Simulation summary

Formula, Symmetry, System, lab value, Theory, Remark, Result
H3Se2, No. 1, -, -, B3LYP, -, theoretical E_gap 4.18 eV
cubic TiS2, No. 227, -1% biaxial strain parallel to (110), unstrained TiS2 (C2/m): volume = 39.12 Å³/atom (diffraction), PET-OMAD-S+D3(BJ) (machine-learned potential), -, atomic volume 17.1 Å³/atom
orthoenstatite-type MgGeO3, -, -2.25% biaxial strain parallel to (001), "unstrained MgGeO3 (Pbca): optical gap = 5.68 eV (polycrystal, 295 K, diffuse reflectance)", HSE, -, theoretical direct band gap 5.151 eV; harmonic average of the effective mass of holes over crystal directions 6.537 mₑ; strain energy 8.186 meV/atom; average in-plane stress (tensile positive) -5.254 GPa
ZnIn4P4Se, R3m, "+2.4% biaxial strain in the (0001) plane, other dimensions held", -, DFT-LDA, doubtful: the gap is so narrow that the bands may be inverted, electron effective mass m* 0.03 mₑ
WNi4, I4/m, -, "WNi4 (alloy, Fm-3m): Young's modulus = 253 GPa (film, nanoindentation)", r²SCAN, -, mean density of states in a window of roughly ±0.2 eV centred on EF 0.873 states/eV per atom; Hill-averaged shear modulus GH 106.0 GPa; polycrystalline Young's modulus (Hill) 280.3 GPa; elastic tensor component C11 368.2 GPa; elastic tensor component C12 193.1 GPa; elastic tensor component C13 222.5 GPa
In4Al3NAs6, No. 160, -, -, HSE, -, theoretical E_gap 0.00 eV
AtIBr2, No. 36, -, -, r²SCAN+D3(BJ), -, atomic volume 40.1 Å³/atom
FeCoSi, No. 62, -1.2% biaxial strain parallel to (010), -, GGA-PBEsol, "doubtful: the cells may be in different spin or electronic states, so their differences needn't come from the stated change", atomic volume 10.2 Å³/atom
TiNiCu2, No. 129, -, -, MACE-MPA-0 (machine-learned potential), without LO-TO splitting, top zone-centre optical mode 267 cm-1
C2H3N, No. 14, at 3 GPa, -, HSE06+D3(BJ), -, electron effective mass m* 1.50 mₑ
Sr2Ti2Sb2OF2, I4/mmm, +0.75% biaxial strain in the (001) plane, -, GGA-PBEsol, -, lowest zone-center optical phonon frequency (negative if imaginary) 77.28 cm-1
Ir2CuAl4, No. 166, -, -, PET-OMAD-S (machine-learned potential), -, Hill-averaged shear modulus GH 52.50 GPa; polycrystalline Young's modulus (Hill) 141.7 GPa; elastic tensor component C11 262.3 GPa; elastic tensor component C12 126.6 GPa; elastic tensor component C13 101.8 GPa; elastic tensor component C33 236.4 GPa
Sc4RuCu2Zn, No. 166, -, -, r²SCAN, -, "ρ 5.724 g/cm^3; nearest-neighbor distance averaged over all atoms 2.756 Å; unit-cell parameter a 4.594 Å; c-axis length 22.54 Å; ⟨dNN⟩ (Cu site, 14-fold coordination) 3.002 Å"
MgPd2Ga, No. 225, -, -, PET-OMat-S (machine-learned potential), -, atomic volume 15.4 Å³/atom
CdPbO3, No. 148, -, -, r²SCAN, doubtful: the gap is so narrow that the bands may be inverted, electron effective mass m* 0.11 mₑ
Cu2Ni2TeO6, C2/m, -, -, GGA-PBEsol, -, atomic volume 11.0 Å³/atom